First-principles data

formula & symmetry & method & computed E$_{g}$ [eV] & experimental value \\
\hline
S$_{3}$SnSr & Pnma & an optimally tuned hybrid with spin-orbit coupling & 1.95 & - \\
Ca$_{2}$P$_{3}$Pd$_{6}$ & P$\bar{6}$2m & r²SCAN & 0.00 & - \\
CdInSbTe & R3m & HSE06+D3 & 1.00 & - \\
O$_{40}$Pb$_{24}$Ti$_{7}$Zr & P1 & r2SCANh & 3.62 & - \\
Ba$_{5}$Mn$_{4}$O$_{21}$Y$_{8}$ & I4/m & r2SCAN+U & 2.39 & - \\
Nb$_{8}$O$_{48}$Sb$_{8}$SnTi$_{7}$ & P1 & r2SCANh & 3.33 & - \\
Ba$_{2}$CrO$_{6}$Ta & P6$_{3}$/mmc & HSE & 3.83 & - \\
HgTe$_{4}$Zn$_{3}$ & P$\bar{4}$3m & HSE & 1.59 & - \\
Cd$_{7}$Hg$_{24}$Se$_{32}$Ti & Cm & r2SCAN+rVV10 & 0.00 & - \\
Mg18Zn18OSe17S18 & P3m1 & r2SCANh & 2.72 & - \\
Cu3Mn(IO3)6 & P-1 & HSE & 0.00 & - \\
LaOS & Cmce & HSE & 2.50 & optical gap = 2.56 eV (the onset of absorption within the sulphur pairs, at an unstated temperature, by diffuse reflectance, on a powder) \\
NaLu(SO4)2 & I-4 & HSE & 7.64 & - \\
Cd$_{4}$Se$_{3}$Te & P$\bar{4}$3m & an optimally tuned hybrid with spin-orbit coupling & 1.63 & - \\
Ag$_{4}$O$_{4}$Si & P4$_{2}$/n & HSE & 1.85 & - \\
Ruddlesden-Popper O$_{4}$Sr$_{2}$Ti & I4/mmm & an optimally tuned hybrid with spin-orbit coupling & 4.02 & band gap = 3.52 eV (powder, 295 K, diffuse reflectance) \\